At the GGA-PBEsol level, hexagonal CdHg2 (space group P6/mmm) shows an average volume per atom of 22.8 Å3/atom.

Measurements on SiC (β, F-43m) find a formation enthalpy of -65.27 kJ/mol (298.15 K). At the BLYP level, B1 SiC (remark: doubtful: it includes the strain energy of another functional's geometry) shows a ΔE_f of 0.70 eV per atom.

At the r²SCAN level, MnWO5 (space group P4/n) shows a maximum site-projected spin moment of 2.880 Bohr magnetons.

According to LDA, monoclinic Zr2TiSnTe8 (space group P2/m) has a D(E) averaged from about 0.4 eV below to about 0.4 eV above E_F of 0.448 states/eV per atom.

At the PBE+D3(BJ) level, BiSbTe3 (space group R3m) (-2.25% biaxial strain in the (0001) plane) shows a wavenumber of the lowest-lying optical phonon at the Brillouin zone centre (negative if imaginary) of 46.43 cm-1.

At the HSE06@PBE level, cubic Cs2NaYCl6 (space group Fm-3m) (under 0.5 GPa) shows a calculated E_g^dir of 6.683 eV.

According to MACE-MPA-0 (machine-learned potential), PbZnTe2 (space group R-3m) (remark: without LO-TO splitting) has a highest-frequency Γ mode without LO–TO splitting of 112 cm-1.

According to PBE+D3(BJ), hexagonal ScAl2P2As (space group P-6m2) has an average volume per atom of 24.2 Å3/atom.

At the rev-vdW-DF2 level, orthorhombic WMo3Te8 (space group Imm2) shows an average volume per atom of 25.4 Å3/atom.

At the r²SCAN level, orthorhombic ScVH2 (space group Pmmm) shows a D(E) averaged from about 0.2 eV below to about 0.2 eV above E_F of 0.512 states/eV per atom.

At the GGA-PBE level, K4NiAs2 (space group Cmcm) shows a ΔE_f of -0.29 eV per atom.

At the CHGNet 0.3.0 (machine-learned potential) level, monoclinic PdNiGe2 (space group P2_1/m) (under biaxial strain of +1.5% in the (010) plane) shows an average volume per atom of 15.3 Å3/atom.

At the r²SCAN level, Cd3Sn2CuO6 (space group P4mm) shows a calculated energy band gap of 0.00 eV.

At the MACE-MPA-0 (machine-learned potential) level, Fe2RhCo (space group Cmmm) (+0.5% biaxial strain in the (100) plane) shows an average volume per atom of 12.7 Å3/atom.

According to AM05, RuCoSi4 (space group P4/mmm) has an average volume per atom of 13.5 Å3/atom.

At the RPBE level, tetragonal CdTiO2Se (space group P4/mmm) shows a ΔE_f of -1.65 eV per atom.

At the CHGNet 0.3.0 (machine-learned potential) level, antiperovskite Gd3AlC (under biaxial strain of +0.5% in the (001) plane) shows an average volume per atom of 24.4 Å3/atom.

At the LAK level, orthorhombic In8P7As (space group Fmm2) (remark: doubtful: it includes the strain energy of another functional's geometry) shows a ΔE_f of -0.45 eV per atom.

Experiment gives ScN (Fm-3m) a band gap of 0.9 eV. At the r²SCAN level, hexagonal ScN (space group P6_3/mmc) shows a calculated energy band gap of 0.81 eV.

According to LDA, monoclinic Ti4CN3 (space group C2/m) has an average volume per atom of 9.3 Å3/atom.

According to GGA-PBE, orthorhombic NaZnHCl2 (space group Pmmm) (under 15 GPa) has a distance from Zn to its farthest first-shell neighbor of 1.609 angstrom and a ΔV/V_0 of -20.50 %.

Experimentally, unstrained PbHfO3 (Pbam) has a volume of 14.12 Å³/atom (diffraction). According to GGA-PBEsol, PbHfO3 (space group P4mm) (-0.8% uniaxial strain along [001]) has an average volume per atom of 14.0 Å3/atom.

At the SCAN level, orthorhombic PtPdSi2 (space group Pmc2_1) (under +1.5% shear between [010] and [100]) shows a D(E) averaged from about 0.2 eV below to about 0.2 eV above E_F of 0.243 states/eV per atom.

At the optB88-vdW level, Rb5Cl3Br2 (space group Immm) (+1% biaxial strain in the (001) plane) shows an effective mass of electrons of 0.39 m0.